{"formula": "CdRbBr3", "sg": "#221", "xc": "DFT (LDA)", "formation energy [eV per atom]": -1.49, "lab value": "CdRbBr3 (Pnma): formation enthalpy = -727 kJ/mol (by solution calorimetry)"}
{"formula": "TaSiGe2", "sg": "#115", "xc": "r2SCAN+SOC", "remark": "doubtful: it includes the strain energy of another functional's geometry", "formation energy [eV per atom]": 0.66}
{"formula": "InSc2Y2N5", "sg": "#107", "case": "(001) plane strained biaxially by +2%", "xc": "PW91", "calculated smallest direct gap [eV]": 0.361}
{"formula": "PbTiCl3I3", "case": "sheet, +1.6% biaxial strain in its plane", "xc": "DFT-PBEsol", "ionization energy [eV]": 6.47}
{"formula": "La2MnAlO6", "sg": "P4/mmm", "case": "at 5 GPa", "xc": "DFT (LDA)", "remark": "doubtful", "magnetic moment [μB per atom]": 0.36}
{"formula": "Mg2HgSTe2", "sg": "#156", "xc": "DFT-PBE", "lowest optical phonon at the zone centre (negative if imaginary) [cm⁻¹]": 26.11}
{"formula": "Sn5Li13", "sg": "#164", "case": "P = 9 GPa", "xc": "r2SCAN+D3(BJ)-ATM", "calculated band gap [eV]": 0.00}
{"formula": "MoWO4", "sg": "#187", "case": "(0001) plane strained biaxially by -1%", "xc": "PBE+D3(BJ)", "electron effective mass [electron masses]": 0.65}
{"formula": "VTlF4", "sg": "#15", "xc": "DFT (r2SCAN)", "calculated gap between filled and empty bands at the mesh's k-points, which can be wider than the band gap (0 if under 0.1 eV) [eV]": 0.90}
{"formula": "MoSnSe4", "case": "two-dimensional crystal, +2.4% in-plane uniaxial strain perpendicular to the shortest lattice vector, other dimensions fixed", "xc": "PET-OMat-S (machine-learned potential)", "energy relative to the unstrained cell [meV/atom]": 3.842, "uniaxial stress, positive in tension [N/m]": 1.294}
{"formula": "Al3InC3", "sg": "#187", "case": "-0.5% [0001] uniaxial strain", "xc": "PW91", "density of states within about 0.2 eV of the Fermi level [states/eV per atom]": 0.243}
{"formula": "NaSb3O9", "sg": "#191", "xc": "DFT-PBEsol", "formation energy [eV per atom]": -1.03}
{"formula": "Al3Pt", "sg": "#123", "case": "with the lattice vectors of CuAl3", "xc": "DFT-PBE", "mean distance to the nearest neighbour [Å]": 2.702, "mean distance from the Pt site to its 12 nearest neighbours [Å]": 2.713}
{"formula": "cubic MnLaO3", "xc": "RPBE", "calculated band gap [eV]": 0.00, "lab value": "MnLaO3 (orthorhombic perovskite, Pnma): band gap = 1.3 eV"}
{"formula": "Pt6CoMn", "sg": "#123", "xc": "DFT-PBEsol", "density of states within about 0.2 eV of the Fermi level [states/eV per atom]": 1.198, "spin polarisation near the Fermi level [%]": -24.06, "largest spin moment on one atom [μB]": 3.691}
{"formula": "Cd3Au", "sg": "#221", "xc": "DFT-PBE", "volume [Å³ per atom]": 20.4, "lab value": "Cd3Au (P63cm): volume = 20.38 Å³/atom (diffraction)"}
{"formula": "Ga4As2N3Sb3", "sg": "Cm", "xc": "DFT-PBEsol", "remark": "doubtful", "density of states within about 0.4 eV of the Fermi level [states/eV per atom]": 0.253}
{"formula": "SiC", "sg": "#44", "xc": "MEAM (force field)", "remark": "doubtful: it relaxed to a cell whose proportions differ from the given one's by over 8%", "volume [Å³ per atom]": 10.6, "lab value": "SiC (24-layer polytype, R3m): volume = 10.37 Å³/atom (diffraction)"}
{"formula": "AlSc3N4", "sg": "#47", "case": "(100) plane strained biaxially by -0.75%", "xc": "DFT (r2SCAN)", "longest distance from N to its first shell of neighbours [Å]": 2.266, "strain normal to the (100) plane [%]": 0.324}
{"formula": "TiCrN2", "sg": "P-3m1", "xc": "rSCAN", "magnetic moment [μB per atom]": 0.66}
{"formula": "Sn3SiGe5C9", "sg": "P31m", "case": "+2% biaxial strain in the (0001) plane, other dimensions held", "xc": "GLLB-SC", "electron effective mass [electron masses]": 0.34}
{"formula": "HfSeS", "sg": "#164", "case": "(0001) plane strained biaxially by +3%, remaining dimensions unchanged", "xc": "DFT (LDA)", "hole mass (harmonic mean over directions) [m_e]": 0.250, "energy relative to the unstrained cell [meV/atom]": 16.78, "mean in-plane stress, positive in tension [GPa]": 4.162}
{"formula": "Ga3AlO6", "sg": "#8", "case": "-1% [001] uniaxial strain", "xc": "PET-MAD-S 1.6 (machine-learned potential)", "volume [Å³ per atom]": 10.1}
{"formula": "Al4GaInN6", "sg": "#156", "xc": "DFT-PBE", "hole mass (harmonic mean over directions) [m_e]": 0.770}